Computed values

crystal, space group, case, functional, remark, result, experimental value
tetragonal Co₈Ta₃Ti, P4̄m2, -, GGA-PBE, "doubtful: the run may have ended in a false, metastable or unconverged electronic or spin state", DOS within ~0.4 eV of EF 1.414 states/eV per atom; largest atomic spin magnetic moment 0.000 μ_B, -
SrHfO3, Imma, +1.5% biaxial strain in the (001) plane, WC, doubtful, direction-averaged hole mass mh (harmonic mean) 2.117 m_0, -
hexagonal rubidium antimonide, P6₃/mmc, uniaxially strained by -4.5% along [11̄00], GGA-PBE, -, strain energy per atom 5.075 meV per atom; uniaxial normal stress (compression negative) -0.734 GPa, -
orthorhombic HfSi₂O₆, C222, uniaxially strained by +2% along [010], GGA-PBE, -, cell length a 5.201 Å; lattice parameter b 10.10 Å; unit-cell edge length c 5.951 Å; ρ 3.513 g cm⁻³; average nearest-neighbor distance 1.666 Å; shortest Hf–neighbor distance in the first coordination shell 1.951 Å, -
KAuTe5, Ibam, -, GGA-PBEsol, -, direction-averaged hole mass mh (harmonic mean) 0.358 m_0, -
cubic palladium antimonide, F4̄3m, -, GGA-PBEsol, -, volume per atom 25.9 Å^3/atom, PdSb (P63/mmc): volume 20.10 Å³/atom (diffraction)
trigonal Ga₂InAs₂Sb, P3m1, "+4.5% (0001) biaxial strain, out-of-plane dimension fixed", GGA-PBEsol, -, strain energy per atom 40.86 meV per atom; ⟨σ∥⟩ (tension positive) 5.079 GPa, -
In3GaSe4, I-42m, -0.75% uniaxial strain along [001], GGA-PBEsol, -, volume per atom 25.5 Å^3/atom, -
CdCl2-type NiCl2, R-3m, -, LDA (VWN), -, magnetic moment 0.67 μB per atom, -
orthorhombic Sb₂Ni₂Ga₂O₉, Pbam, -, r²SCAN, -, largest atomic spin magnetic moment 1.360 μ_B, -
rutile tungsten dioxide, -, -, PW91, -, softest optical mode frequency at q = 0 (negative if unstable) 138.5 cm⁻¹, -
orthorhombic Zr₂BiKO₆, Pmm2, external pressure of 5 GPa, GGA-PBE, -, volume per atom 14.3 Å^3/atom, -
monoclinic GaB₃PSb₂As, Pm, -, r²SCAN, -, ρ 5.390 g cm⁻³; average nearest-neighbor distance 2.150 Å; cell length a 6.093 Å; lattice parameter b 3.592 Å; unit-cell edge length c 6.356 Å; conventional unit cell angle β 90.14 deg, -
GeBiSbTe4, Cm, -, optB88-vdW, -, volume per atom 33.1 Å^3/atom, -
cubic Au₅Ca, F4̄3m, -, GGA-PBEsol, -, cell length a 7.720 Å; ρ 14.80 g cm⁻³; average nearest-neighbor distance 2.882 Å; shortest Au–neighbor distance in the first coordination shell 2.722 Å; maximum first-shell Au–neighbour separation r_max 3.343 Å, a = 7.747 Å (powder)
orthorhombic PbSi₃C₂Ge₂, Cmm2, uniaxially strained by -2% along [001], GFN1-xTB (tight binding), -, DOS within ~0.2 eV of EF 0.269 states/eV per atom; strain energy per atom 2.546 meV per atom; uniaxial normal stress (compression negative) -2.162 GPa, -